Cr4AgHgSe8 [F-43m] (spins tetrahedral) was studied in WC, where its magnetization M equals 0.00 Bohr magnetons per atom. trigonal AlPSnS [P3m1, No. 156] was studied in rev-vdW-DF2 (remark: doubtful), where its CBM effective mass equals 0.17 mₑ. orthorhombic Na2SiSe3 [Cmc2_1, No. 36] ((001) plane strained biaxially by -0.5%) was studied in DFT-r2SCAN, where its harmonic average of the effective mass of holes over crystal directions equals 1.050 mₑ, its E(ε) − E(0) equals 0.277 meV/atom and its mean in-plane stress σ_∥ (positive = tensile) equals -0.328 GPa. Within MACE-MPA-0 (machine-learned potential), trigonal ordered Ba1.5Ca0.5HfO4 [P-3m1, No. 164] (remark: without LO-TO splitting) is found to have a highest phonon wavenumber at q = 0 (without LO–TO splitting) of 770 cm-1. Within DFT-r2SCAN, Fe2Co2Si [R-3m] (remark: without LO-TO splitting) is found to have a highest phonon wavenumber at q = 0 (without LO–TO splitting) of 338 cm-1. C6H6S6 [P21/c] (+2.4% uniaxial strain along [010], other dimensions held) was studied in r2SCAN+D3(BJ) (remark: doubtful), where its harmonic average of the effective mass of holes over crystal directions equals 3.661 mₑ. tetragonal Ni3IrCa2P4 [P-4m2, No. 115] (under 4 GPa pressure) was studied in SG4, where its density of states within about 0.2 eV of the Fermi energy equals 0.554 states/eV per atom. Li2BeSiTe4 [P1] was studied in DFT-PBEsol, where its harmonic average of the effective mass of holes over crystal directions equals 0.601 mₑ and its energy relative to the I-4 ordering equals 117.2 meV/atom. Within PBEsol+DMFT, NiAgB2Cl8 [P-3m1] is found to have a largest long-lived d-shell local moment in the paramagnetic state of 0.970 μB and a maximum equal-time d-shell moment of 1.016 μB. Within DFT-PBEsol, tetragonal Rh4MnTi5 [P4/mmm, No. 123] is found to have a density of states within about 0.2 eV of the Fermi energy of 0.763 states/eV per atom, a Hill-averaged shear modulus G_H of 65.20 GPa, an E_VRH of 177.0 GPa, a stiffness matrix element C11 of 321.9 GPa, a stiffness matrix element C12 of 127.3 GPa and a stiffness matrix element C13 of 167.4 GPa. Within PBEsol+DMFT, Mg4Ta2Pd3Ir3 [P4/mmm] is found to have a calculated electronic band gap of 0.00 eV. Within HSE12s, hexagonal Al3Pd2Hf3 [P-62m, No. 189] is found to have an average volume per atom of 18.3 A^3/atom. Experiment gives unstrained SnCo2Ti (Fm-3m) an ordered moment of 1.03 μB (for Co, Moment per Co). Within DFT (LDA), tetragonal SnCo2Ti [P4/mmm, No. 123] ((001) plane strained biaxially by -1%) is found to have a density of states within about 0.2 eV of the Fermi energy of 1.006 states/eV per atom, a mean carrier speed at the Fermi energy of 1.855 10⁵ m/s, a near-E_F spin polarization of -23.70 % and a maximum atom-resolved spin moment of 0.599 μB. Within DFT-PBEsol, trigonal ZnCd2Se2Te [P3m1, No. 156] is found to have an average volume per atom of 28.1 A^3/atom. rhombohedral TiTaCa2O6 [R3, No. 146] was studied in DFT-PBEsol, where its formation energy per atom equals -3.12 eV per atom. scheelite-type yttrium orthovanadate (ε_biax = +2.4% in the (100) plane, all other strains zero) was studied in DFT-HSE06, where its mean distance to the closest neighbouring atom equals 1.830 Å, its shortest Y–X distance (X in the first shell) equals 2.378 Å and its first-shell Y bond distance (max.) equals 2.461 Å. In the lab, CaSiO3 (P-1) at ambient pressure shows a volume of 13.23 Å³/atom (diffraction). Within rigid-ion Morse (force field), cubic CaSiO3 perovskite [Pm-3m] (at 6 GPa) is found to have an average volume per atom of 9.4 A^3/atom. Within DFT-r2SCAN, IrPt5 [C2/m] (at 8 GPa) is found to have a first-shell Pt bond distance (max.) of 2.798 Å and a volumetric strain of -2.572 %. As measured, InSe (P63/mmc) at ambient pressure has a highest zone-centre phonon of 227 cm⁻¹ (micro-Raman at room temperature). β-indium monoselenide (under 1 GPa pressure) was studied in DFT (LDA) (remark: without LO-TO splitting), where its highest phonon wavenumber at q = 0 (without LO–TO splitting) equals 239 cm-1. Within DFT-HSE06, tetragonal Al2Mo5Ti [P-4m2, No. 115] is found to have a density of states within about 0.2 eV of the Fermi energy of 0.389 states/eV per atom, a Hill-averaged shear modulus G_H of 118.1 GPa, an E_VRH of 301.6 GPa, a stiffness matrix element C11 of 441.1 GPa, a stiffness matrix element C12 of 115.2 GPa and a stiffness matrix element C13 of 123.4 GPa. Within BEEF-vdW, Ba4ZrSn2RuO12 [R-3m] is found to have a maximum atom-resolved spin moment of 1.416 μB. Within SevenNet-0 (machine-learned potential), Co8RhIr [P3m1] is found to have a Hill-averaged shear modulus G_H of 72.40 GPa, an E_VRH of 196.9 GPa, a stiffness matrix element C11 of 358.5 GPa, a stiffness matrix element C12 of 228.0 GPa, a stiffness matrix element C13 of 143.3 GPa and a stiffness matrix element C33 of 368.9 GPa. Within PET-OMAD-S (machine-learned potential), La2AsSb [Fd-3m] is found to have a formation energy per atom of -1.23 eV per atom. Within DFT-r2SCAN, orthorhombic AgCuPd6Ca8 [Fmm2, No. 42] is found to have a length of lattice vector a of 7.963 Å, a unit-cell edge length b of 8.785 Å, a length of lattice vector c of 21.79 Å, a crystal density of 4.926 g/cc, a mean distance to the closest neighbouring atom of 2.856 Å and a shortest Cu–X distance (X in the first shell) of 2.559 Å.